Calculated properties

Formula; Space group; System; Functional; Remark; Calculated E_gap [eV]; experiment
H2 Pd1 Sr1; R-3m, rhombohedral; -; rSCAN; -; 1.02; -
InZnF3; Pm-3m; -; DD-r2SCANH; -; 4.57; -
As2 Au3 H3 La3 Sb1; R3, rhombohedral; -; LDA; -; 0.20; -
Ga2 Mg1 Si2; I4/mmm, tetragonal; -; r²SCAN; -; 0.00; -
Ag1 Ca2 Pt3; R-3m, rhombohedral; -; HSE06; -; 0.00; -
Ga; R-3m, rhombohedral; at 1 GPa; r²SCAN; -; 0.00; Ga (Cmce) at ambient pressure: band gap = 0 eV (a metal, no gap)
Pb3 S1 Se1 Te1; P3m1, trigonal; -; mTASK; -; 1.79; -
LuSb2O4Cl; P4/mmm; +0.8% biaxial strain in the (100) plane; PBEsol; doubtful: two programs disagree under PBEsol; 0.81; -